Simulation summary

| Compound | Symmetry | Theory | Remark | Enthalpy of formation [eV per atom] | measured |
|---|---|---|---|---|---|
| Ba2SrAg | Pnma | MS-PBEl | doubtful: it includes the strain energy of another functional's geometry | -0.1 | - |
| In₄P₂AsSb | No. 38 | DFT (r2SCAN) | - | -0.3 | - |
| Ta₅VCo₁₀ | No. 71 | DFT (PBEsol) | - | -0.2 | - |
| MgGaAlO₄ | No. 74 | SevenNet-0 (machine-learned potential) | - | -2.6 | - |
| PdAl₄Si | No. 166 | DFT (PBEsol) | - | -0.3 | - |
| V5S4 | I4/m | MACE-MPA-0 (machine-learned potential) | - | -0.9 | - |
| Hf₃TiTa₄Cr₄ | No. 10 | DFT (r2SCAN) | - | 0.3 | - |
| Ni3Cu4 | C2/m | DFT (r2SCAN) | - | 0.1 | - |
| Sc2ZrN3 | Immm | hybrid DFT (HSE06) | doubtful: it includes the strain energy of another functional's geometry | -2.1 | - |
| Ti2CoNiSi2 | Pmc21 | DFT (PBEsol) | - | -0.9 | - |
| FeCo₂Ni₂ | No. 160 | DFT (r2SCAN) | - | 0.0 | - |
| Zn₅TeS₂Se₂ | No. 1 | optPBE-vdW | - | -0.7 | - |
| InBiSb₂Ga₂Te₉ | No. 8 | PET-OMat-S (machine-learned potential) | doubtful: it includes the strain energy of another functional's geometry | -0.2 | - |
| chalcopyrite lithium gallium telluride | - | PET-MAD-S 1.6 (machine-learned potential) | - | -0.8 | - |
| tetragonal Pt₃Al | No. 127 | PET-OMat-S (machine-learned potential) | - | -0.7 | formation enthalpy = -280 kJ/mol (quoted from the de Boer 1988 and Pretorius 1991 compilations) |
| B2 potassium fluoride | - | LAK | doubtful: it includes the strain energy of another functional's geometry | -3.0 | KF (Fm-3m): formation enthalpy = -568.7 kJ/mol (298 K, thermochemical table) |
| In₂Sn | No. 12 | MS-B86bl | doubtful: it includes the strain energy of another functional's geometry | 0.0 | - |
| Cs₂PtHgBr₆ | No. 139 | PET-OMat-S (machine-learned potential) | - | -1.1 | - |
| Sc₄GeBiTe₂ | No. 10 | BEEF-vdW | - | -0.9 | - |
| ZrSn₂S₅Se | No. 8 | r²SCAN+D3(BJ) | - | -0.9 | - |
| NaYSSe | R3m | hybrid DFT (HSE06) | - | -2.0 | - |
| PtPd5GeSi2 | Amm2 | hybrid DFT (HSE06) | doubtful: it includes the strain energy of another functional's geometry | -0.8 | - |
| TiVO₄ | No. 26 | DFT (PBEsol) | - | -2.7 | - |
| Mo₂CoNi₂Si₄ | No. 44 | hybrid DFT (HSE06) | - | -0.1 | - |
| Ge₃Te₄ | No. 12 | DFT (PBEsol) | - | 0.0 | - |
| BaAuSn | No. 187 | SG4 | doubtful: it includes the strain energy of another functional's geometry | -0.7 | - |
| Ca2RuIrO6 | C2/m | DFT (LDA) | doubtful: it includes the strain energy of another functional's geometry | -2.1 | - |
| Pd₅Ge | No. 12 | SOGGA | doubtful: it includes the strain energy of another functional's geometry | -0.3 | - |
| AuAg₂In | No. 164 | hybrid DFT (HSE06) | doubtful: it includes the strain energy of another functional's geometry | 0.0 | - |
| Ta₂Se₃ | No. 11 | PET-OMat-S (machine-learned potential) | - | -0.7 | - |
| Ni₂AuCu | No. 99 | DFT (PBEsol) | - | 0.1 | - |
| Ba₃SiCl₂ | No. 71 | DFT (PBEsol) | - | -1.5 | - |